Computed values

We ran r2SCAN+rVV10+SOC on MoCo2 in Cmcm (P = 15 GPa) and found that its density of states within about 0.2 eV of the Fermi level is 0.950 states/eV per atom.
We ran rVV10 on CaF2-type PtGa2 and found that its density of states within about 0.2 eV of the Fermi level is 0.467 states/eV per atom and its mean Fermi velocity is 8.721 10⁵ m/s.
When ZnAu2Al in P4/mmm is calculated with r2SCAN+SOC, the density of states within about 0.2 eV of the Fermi level is 0.220 states/eV per atom and the mean Fermi velocity is 12.23 10⁵ m/s.
We ran r2SCAN on NiSi2P3 in Imm2 and found that its density of states within about 0.2 eV of the Fermi level is 0.217 states/eV per atom.
We ran r2SCAN on HfTiAu2 in P4mm (-2.25% biaxial strain in the (001) plane) and found that its density of states within about 0.2 eV of the Fermi level is 0.481 states/eV per atom, its mean Fermi velocity is 4.733 10⁵ m/s, its energy relative to the unstrained cell is 10.98 meV/atom and its mean in-plane stress, positive in tension is -4.192 GPa.
When HfZrWC2 in R3m is calculated with HSE06, the density of states within about 0.2 eV of the Fermi level is 0.227 states/eV per atom.
We ran r2SCAN on V3Ru in Immm and found that its density of states within about 0.2 eV of the Fermi level is 0.620 states/eV per atom and its mean Fermi velocity is 4.496 10⁵ m/s.
We ran HSEsol on NiAlGe in F-43m (uniaxial strain ∥ [110]: +2.4%) and found that its density of states within about 0.2 eV of the Fermi level is 0.266 states/eV per atom, its mean Fermi velocity is 11.14 10⁵ m/s, its energy relative to the unstrained cell is 3.804 meV/atom and its uniaxial stress, positive in tension is 4.191 GPa.
We ran HSE06 on Cu4Si in I4/m and found that its density of states within about 0.2 eV of the Fermi level is 0.177 states/eV per atom, its shear modulus (Hill average) is 45.99 GPa, its Young's modulus (Hill average) is 124.2 GPa, its elastic constant C11 is 191.3 GPa, its elastic constant C12 is 116.4 GPa and its elastic constant C13 is 115.4 GPa.
When VSTe in P3m1 is calculated with LDA, the density of states within about 0.2 eV of the Fermi level is 0.882 states/eV per atom, the spin polarisation near the Fermi level is 59.18 % and the largest spin moment on one atom is 1.068 μB.
When CoSi (cobalt monosilicide) in Pnma ((001) in-plane biaxial strain of +2.4%, no out-of-plane cell relaxation) is calculated with SCAN, the density of states within about 0.2 eV of the Fermi level is 0.576 states/eV per atom.
When TiWRu4Al2 in P4/mmm is calculated with GAM, the density of states within about 0.2 eV of the Fermi level is 0.095 states/eV per atom.
We ran r2SCAN on Ba2AlSi in Amm2 and found that its density of states within about 0.2 eV of the Fermi level is 0.716 states/eV per atom, its mean Fermi velocity is 2.373 10⁵ m/s, its Drude plasma energy (mean over directions) is 1.995 eV and its resistivity times mean free path, ρλ (mean over directions) is 32.62 10⁻¹⁶ Ω m².
We ran r2SCAN+SOC on LaInZnSn in Pmmm and found that its density of states within about 0.2 eV of the Fermi level is 0.447 states/eV per atom.
We ran BEEF-vdW on CsRb3K2As2 in P3m1 and found that its density of states within about 0.2 eV of the Fermi level is 0.847 states/eV per atom.
When CsCl-type iron monosilicide ((001) in-plane biaxial strain of +3%, no out-of-plane cell relaxation) is calculated with HISS (remark: doubtful), the density of states within about 0.2 eV of the Fermi level is 0.051 states/eV per atom.
We ran HISS on Sc2AgC in R-3m (remark: doubtful: it relaxed to a cell whose proportions differ from the given one's by over 8%) and found that its density of states within about 0.2 eV of the Fermi level is 0.869 states/eV per atom and its mean Fermi velocity is 2.560 10⁵ m/s.
When Hf3SiC in Pm-3m is calculated with HSE06, the density of states within about 0.2 eV of the Fermi level is 0.670 states/eV per atom.
When Sc3Cu2Zn in P4/mmm is calculated with r2SCAN, the density of states within about 0.2 eV of the Fermi level is 0.625 states/eV per atom.
Experiment gives unstrained CrB2 (hexagonal C32 (AlB2-type), P6/mmm) an ordered moment of 0.5 μB (single crystal, for Cr, neutron scattering). We ran PBEsol on AlB2-type chromium diboride ((11-20) in-plane biaxial strain of +2.25%, no out-of-plane cell relaxation) and found that its density of states within about 0.2 eV of the Fermi level is 0.892 states/eV per atom, its mean Fermi velocity is 2.524 10⁵ m/s, its spin polarisation near the Fermi level is 54.89 %, its largest spin moment on one atom is 0.847 μB, its energy relative to the unstrained cell is 13.41 meV/atom and its mean in-plane stress, positive in tension is 12.13 GPa.
When Nb3Au2 in I4/mmm (uniaxial strain ∥ [100]: -1.5%) is calculated with PBEsol, the density of states within about 0.2 eV of the Fermi level is 0.676 states/eV per atom, the energy relative to the unstrained cell is 1.833 meV/atom and the uniaxial stress, positive in tension is -2.028 GPa.
When V5Cr in P4/mmm (in the unit cell of Ta5Cr) is calculated with r2SCAN (remark: doubtful), the density of states within about 0.2 eV of the Fermi level is 1.218 states/eV per atom, the spin polarisation near the Fermi level is -13.69 % and the largest spin moment on one atom is 3.384 μB.
We ran LDA (VWN) on TaWAs2 in Imm2 (in the unit cell of TaNbAs2) and found that its density of states within about 0.2 eV of the Fermi level is 0.407 states/eV per atom and its mean Fermi velocity is 4.401 10⁵ m/s.
When CaFe2Si2 in I4/mmm (-1% uniaxial strain along [100]) is calculated with TPSS, the density of states within about 0.2 eV of the Fermi level is 0.707 states/eV per atom, the spin polarisation near the Fermi level is -40.91 % and the largest spin moment on one atom is 1.642 μB.
We ran PBEsol on Ti2AlO in P63/mmc and found that its density of states within about 0.2 eV of the Fermi level is 0.592 states/eV per atom, its shear modulus (Hill average) is 95.08 GPa, its Young's modulus (Hill average) is 239.2 GPa, its elastic constant C11 is 272.4 GPa, its elastic constant C12 is 80.63 GPa and its elastic constant C13 is 124.2 GPa.
We ran MS1 on RhCu in I41/amd and found that its density of states within about 0.2 eV of the Fermi level is 1.043 states/eV per atom and its mean Fermi velocity is 2.533 10⁵ m/s.
When Ni5GeSi in P4/mmm is calculated with HSE06, the density of states within about 0.2 eV of the Fermi level is 0.134 states/eV per atom.
We ran r2SCAN on CaZn3Ge in I4mm (remark: doubtful: it relaxed to a cell whose proportions differ from the given one's by over 8%) and found that its density of states within about 0.2 eV of the Fermi level is 0.263 states/eV per atom, its Drude plasma energy (mean over directions) is 5.443 eV and its resistivity times mean free path, ρλ (mean over directions) is 15.18 10⁻¹⁶ Ω m².
When Rh2PtInB in P4/mmm (in the unit cell of Rh2NiInB) is calculated with r2SCAN (remark: doubtful: the average over energy may be far from the value at the Fermi level itself, and can even change the other way), the density of states within about 0.2 eV of the Fermi level is 0.183 states/eV per atom.
When Y2Ag2Ga in Cmmm (in the unit cell of Y2Cu2Ga) is calculated with HSE06, the density of states within about 0.2 eV of the Fermi level is 0.453 states/eV per atom.
When β-molybdenum digermanide in I4/mmm (uniaxial strain ∥ [100]: -3.6%) is calculated with rSCAN, the density of states within about 0.2 eV of the Fermi level is 0.222 states/eV per atom, the mean Fermi velocity is 4.082 10⁵ m/s, the energy relative to the unstrained cell is 19.03 meV/atom and the uniaxial stress, positive in tension is -11.23 GPa.
We ran PBEsol on MnGa in Cmcm (shear strain of +2.4% between the [100] and [010] directions) and found that its density of states within about 0.2 eV of the Fermi level is 0.545 states/eV per atom, its mean Fermi velocity is 3.676 10⁵ m/s, its spin polarisation near the Fermi level is -8.48 %, its largest spin moment on one atom is 2.528 μB, its energy relative to the unstrained cell is 0.002 meV/atom and its shear stress is -0.004 GPa.